{"formula": "SrAl2TiO6", "sg": "R32, #155", "case": "under 2.5 GPa pressure", "xc": "rigid-ion Morse (force field)", "V/N [Å^3/atom]": 10.4}
{"formula": "IrHf2NbO8", "sg": "Cmm2, #35", "xc": "DFT-LDA", "V/N [Å^3/atom]": 11.6}
{"formula": "Li7SbO6", "sg": "R3", "xc": "RPBE", "V/N [Å^3/atom]": 10.2, "experimental value": "volume = 9.05 Å³/atom (diffraction)"}
{"formula": "Hf2Mo3C5", "sg": "R-3m, #166", "xc": "PET-MAD-S 1.6 (machine-learned potential)", "V/N [Å^3/atom]": 11.1}